First-principles data

Compound & Space group & Case & Method & Remark & Result & measured \\
\hline
CaCu$_{8}$As$_{4}$ & I4/m, No. 87 & neutral interstitial Cu (Cu$_{\mathrm{i}}$), 26 atoms/cell & LDA & - & mean density of states in a window of roughly ±0.4 eV centred on E$_{F}$ 0.270 states/eV per atom & - \\
RhMn$_{3}$Te$_{8}$ & R$\bar{3}$m, No. 166 & 2D form, 1L & r2SCAN+rVV10 & - & cleavage energy E$_{cl}$ 0.38 J m⁻² & - \\
Co2Ga2Ge & P-3m1 & (10-10) surface, 13.7 Å film & OFR2 & - & mean density of states in a window of roughly ±0.2 eV centred on E$_{F}$ 0.766 states/eV per atom & - \\
AgPbSeF & P4/nmm, No. 129 & (101) facet, 11.2 Å thick film & r2SCAN & - & electron affinity 3.92 eV & - \\
InGa4Al2N7 & Cm & neutral Ga-on-Al antisite (site 1 of 2), 42-atom cell, from the pure elements & WC & doubtful: it includes the strain energy of another functional's geometry & energy of formation 1.81 eV & - \\
LiLaGe$_{2}$ & Pnma, No. 62 & (001) facet, 16.2 Å thick film & r2SCAN+SOC & doubtful: it includes the strain energy of another functional's geometry & surface energy σ 1.05 J m⁻² & - \\
Heusler ZrPd$_{2}$Sn & - & - & HSE06 & - & cell volume per atom 17.8 Å³/atom & - \\
Pd7PbAs2 & Fmmm & - & PBEsol & - & cell volume per atom 16.4 Å³/atom & - \\
NbW$_{4}$Mo & Amm2, No. 38 & (010) facet, 7.9 Å thick film & r2SCAN & - & mean density of states in a window of roughly ±0.2 eV centred on E$_{F}$ 0.746 states/eV per atom & - \\
IrRhZnSi & F$\bar{4}$3m, No. 216 & (110) facet, 10.4 Å thick film & optB86b-vdW & doubtful: it includes the strain energy of another functional's geometry & surface energy σ 1.45 J m⁻² & - \\
HfSnS$_{2}$Te$_{2}$ & P3m1, No. 156 & substitutional As on the Te site (As$_{\mathrm{Te}}$) (site 4 of 4), 1-in-12 replacement & r2SCAN+D3(BJ)+SOC & doubtful: it includes the strain energy of another functional's geometry & ΔE$_{sub}$ 0.72 eV & - \\
TiMn$_{2}$Co$_{6}$As$_{6}$ & R$\bar{3}$, No. 148 & - & SevenNet-l3i5 (machine-learned potential) & - & formation energy from the elements -0.23 eV atom⁻¹ & - \\
pyrite-type platinum(IV) oxide & - & (001) facet, 9.8 Å thick film & vdW-DF3-opt2 & doubtful: it includes the strain energy of another functional's geometry & surface energy σ 1.74 J m⁻² & - \\
half-Heusler ZrPdGe & F-43m & (110) surface, 8.6 Å film & HISS & - & calculated electronic band gap 0.48 eV & - \\
MnPt$_{2}$Zn$_{8}$ & Immm, No. 71 & (001) facet, 10.5 Å thick film & SOGGA & not the ground state; doubtful: it includes the strain energy of another functional's geometry & surface energy σ 1.78 J m⁻² & - \\
PtNiF$_{2}$ & R$\bar{3}$m, No. 166 & (11$\bar{2}$0) facet, 4.2 Å thick film & HSE06 & doubtful: it includes the strain energy of another functional's geometry & surface energy σ 0.79 J m⁻² & - \\
gallium sesquisulfide & Cm, No. 8 & (010) facet, 7.3 Å thick film & HSE06 & doubtful: the cells may differ in a second way, such as a distortion that only some of them made, so their differences needn't come from the stated change & E$_{vac}$ − E$_{VBM}$ 7.06 eV & - \\
Ag$_{4}$Ta$_{3}$NbO$_{12}$ & Im$\bar{3}$m, No. 229 & - & r2SCAN+rVV10 & - & electron effective mass m* 0.43 m0 & - \\
Ru$_{4}$NiAl$_{4}$Ge & Cm, No. 8 & - & PET-OMat-S (machine-learned potential) & - & Voigt–Reuss–Hill shear modulus 106.0 GPa; aggregate Young's modulus Y (VRH) 269.0 GPa; highest phonon frequency at q = 0 for the cell used in the calculation 356.5 cm^-1; Ru$_{4}$NiGe$_{5}$–Ru$_{4}$NiAl$_{5}$ mixing energy (C2/m endmembers as reference) -49.57 meV/atom; Poisson's ratio (Voigt–Reuss–Hill average) 0.269; longitudinal sound speed in the polycrystalline material 6.456 km/s & - \\
Sn$_{2}$Te$_{5}$ & C2/m, No. 12 & (100) facet, 5.8 Å thick film & PBEsol & - & surface energy σ 0.14 J m⁻² & - \\
Zr4SiC2 & Cmcm & B substituting for C, 1 in 8 & PBEsol & doubtful: it relaxed to a cell whose proportions differ from the given one's by over 8% & ΔE$_{sub}$ 0.93 eV & - \\
Ga$_{2}$AlN$_{2}$As & Pm, No. 6 & neutral As-on-Ga antisite defect (As$_{\mathrm{Ga}}$) (site 1 of 4), 24-atom simulation cell, with respect to the elemental phases & PBEsol & - & energy of formation 2.52 eV & - \\
Cs3K2CuSb2 & C2/m & - & HSE06 & - & calculated electronic band gap 1.64 eV & - \\
Na$_{3}$LiCu$_{2}$As$_{2}$ & Pm, No. 6 & - & PBEsol & - & calculated density 3.760 g cm⁻³; avg. NN distance r$_{NN}$ 2.626 Å; lattice constant a 5.472 Å; cell length b 5.150 Å; c 5.642 Å; β angle of the conventional unit cell 101.5 ° & - \\
BaZnCl$_{4}$ & Pbcn, No. 60 & - & r2SCAN+D4 & - & cell volume per atom 28.3 Å³/atom & volume = 28.37 Å³/atom (diffraction) \\
Hf3TiO8 & P-43m & neutral Ti interstitial, 24-atom cell & PBEsol+U & - & calculated width of the largest electronic gap close to E$_{F}$ 2.227 eV; calculated ε(lowest unoccupied) − ε(highest occupied) 0.841 eV & - \\
ZrCo$_{2}$P$_{2}$ & I4/mmm, No. 139 & - & MACE-MPA-0 (machine-learned potential) & - & cell volume per atom 12.7 Å³/atom & - \\
NaBaHfNbO$_{6}$ & F$\bar{4}$3m, No. 216 & substitutional W on the Nb site (W$_{\mathrm{Nb}}$), 1-in-4 replacement & mBJ & doubtful & net μ$_{spin}$ per cell 0.324 μ_B; highest spin magnetic moment among all atomic sites 0.083 μ_B & - \\
Cd$_{2}$HgSTe$_{2}$ & I$\bar{4}$m2, No. 119 & - & PET-OMat-S (machine-learned potential) & - & Voigt–Reuss–Hill shear modulus 14.16 GPa; aggregate Young's modulus Y (VRH) 37.81 GPa; Poisson's ratio (Voigt–Reuss–Hill average) 0.335; longitudinal sound speed in the polycrystalline material 3.083 km/s; transverse acoustic velocity v$_{T}$ in polycrystalline form 1.536 km/s; Debye temperature from elastic constants 160.2 K & - \\
Mo4S5Te3 & Pm & Sb substituting for Te (site 1 of 3), 1 in 6 & rVV10 & doubtful: the moment doesn't fit the electron count, so bands are partly filled on this k-mesh & net μ$_{spin}$ per cell 0.800 μ_B; highest spin magnetic moment among all atomic sites 0.167 μ_B & - \\
TiMoSe$_{2}$Te$_{2}$ & C2/m, No. 12 & - & rev-vdW-DF2 & - & formation energy from the elements -0.58 eV atom⁻¹ & - \\
MoSeTe & P$\bar{3}$m1, No. 164 & neutral Te-on-Se antisite defect (Te$_{\mathrm{Se}}$) (site 1 of 2), 36-atom simulation cell, with respect to the elemental phases & PET-OMat-S (machine-learned potential) & doubtful: it includes the strain energy of another functional's geometry & energy of formation 0.60 eV & - \\